Computed values

Hf₂SiGe (Pmn2₁, no. 31)
functional: DFT (r2SCAN)
density: 10.85 g/cm3
mean nearest-neighbour (NN) spacing: 2.621 Å
a-axis length: 3.830 Å
cell length b: 6.930 Å
unit-cell edge length c: 5.279 Å
mean separation ⟨d⟩ between silicon and its 9 closest neighbors: 2.720 Å

AlGa₂ScN₄ (P4̄m2, no. 115), -2% biaxial strain in the (110) plane
functional: PBEsol on HSE06 bands + spin-orbit coupling
electron mobility (directional average, 300 K): 645.5 cm2/V·s
average electron mobility in the strained plane at 300 K: 590.1 cm2/V·s
μ_e,⊥(300 K) along the strain-plane normal: 756.4 cm2/V·s
300 K hole mobility μ_p, avg. over crystal directions: 89.55 cm2/V·s
⟨μ_h⟩ in the strained plane (300 K): 92.15 cm2/V·s
p-type carrier mobility at 300 K, perpendicular to the plane of applied strain: 84.34 cm2/V·s

AlIr₂Sr₂Si (P4mm, no. 99)
functional: hybrid DFT (HSE06)
bulk modulus K: 45 GPa

AlIn₃N₄ (R3̄m, no. 166)
functional: DFT-PBEsol
remark: without LO-TO splitting
top zone-centre optical mode: 607 cm^-1

Ca₂BaI₄Br₂ (C2, no. 5)
functional: r2SCAN+D4
remark: doubtful
directionally averaged hole effective mass (harmonic mean): 2.265 m₀

wurtzite InP (P6₃mc, no. 186), +3% shear strain between [11-20] and [0001]
functional: DFT (r2SCAN)
remark: without LO-TO splitting
top zone-centre optical mode: 332 cm^-1
experiment: unstrained InP (zinc blende (B3), F-43m): highest zone-centre phonon 306.9 cm⁻¹ (confocal micro-Raman)

AuV₅ (Cmmm, no. 65)
functional: DFT-PBEsol
density of states within about 0.2 eV of the Fermi energy: 0.942 states/eV per atom
Voigt–Reuss–Hill shear modulus: 76.22 GPa
aggregate Young's modulus Y (VRH): 203.2 GPa
isotropic Poisson ratio (VRH): 0.333
longitudinal wave speed c_L in a polycrystal: 5.744 km s⁻¹
transverse wave speed c_T in a polycrystalline solid: 2.873 km s⁻¹

Pb₂Ge₃C (Cm, no. 8), at 6 GPa
functional: DFT (LDA)
average volume per atom: 20.7 Å3/atom

PbSrNa₂I₆ (R3, no. 146)
functional: WC
directionally averaged hole effective mass (harmonic mean): 1.579 m₀

Zn₄LuMg₂ (I4/mmm, no. 139)
functional: DFT (r2SCAN)
enthalpy of formation: -0.20 eV atom⁻¹

ZrY₂N₃ (P3̄m1, no. 164), at 16 GPa
functional: PET-OMAD-S (machine-learned potential)
lowest q = 0 optical phonon frequency ν_opt (minus sign if imaginary): 162.4 cm^-1

InAgGeTe₂S₂ (C2, no. 5)
functional: DFT (r2SCAN)
static k value: 10.6

SnC (P42/mnm), +1% uniaxial strain along [001]
functional: DFT (r2SCAN)
average transverse strain: -0.242 %

LaSc5O9 (Cm), -2.4% uniaxial strain along [010]
functional: DFT-PBEsol
static k value: 22.6

ZnSrBaN₂ (I4mm, no. 107)
functional: DFT (r2SCAN)
directionally averaged hole effective mass (harmonic mean): 0.737 m₀

Ca3SiO (Imma), +1% biaxial strain in the (001) plane
functional: r2SCAN+D3(BJ)
calculated minimum direct band gap: 0.241 eV
experiment: unstrained Ca3SiO (Imma): band gap 0.87 eV (powder, diffuse reflectance)

Nb₂CuSb₃ (P4̄m2, no. 115)
functional: rSCAN
density of states within about 0.2 eV of the Fermi energy: 0.555 states/eV per atom

Ti6GaSb (Pm-3)
functional: LAK
density of states within about 0.2 eV of the Fermi energy: 1.439 states/eV per atom

Pt₃Cu₂La (Cmmm, no. 65)
functional: DFT-PBEsol
density of states within about 0.2 eV of the Fermi energy: 0.463 states/eV per atom
Voigt–Reuss–Hill shear modulus: 61.33 GPa
aggregate Young's modulus Y (VRH): 163.8 GPa
Drude plasma energy ħω_p averaged over directions: 4.587 eV
direction-averaged ρλ: 13.78 10⁻¹⁶ Ω m²
isotropic Poisson ratio (VRH): 0.336

Au2AsPO8 (C2)
functional: DFT (r2SCAN)
remark: doubtful: two programs disagree under PBEsol
calculated bandgap energy: 2.30 eV

GeSi₅ (Imm2, no. 44), at 6 GPa
functional: Tersoff (force field)
average volume per atom: 19.3 Å3/atom

HfSi₂GeO₈ (Cmm2, no. 35), at 4.5 GPa
functional: DFT (r2SCAN)
remark: doubtful: two programs disagree under PBEsol
lowest q = 0 optical phonon frequency ν_opt (minus sign if imaginary): 51.23 cm^-1

Sn₂CuAu₂Ni (Immm, no. 71), at 8 GPa
functional: MVS
density of states within about 0.2 eV of the Fermi energy: 0.370 states/eV per atom

BiRb₂SbO₄ (C2, no. 5), +3% uniaxial strain along [100], other dimensions held
functional: DFT (r2SCAN)
strain energy E_s: 2.782 meV per atom
applied uniaxial stress (σ > 0 for tension): 1.359 GPa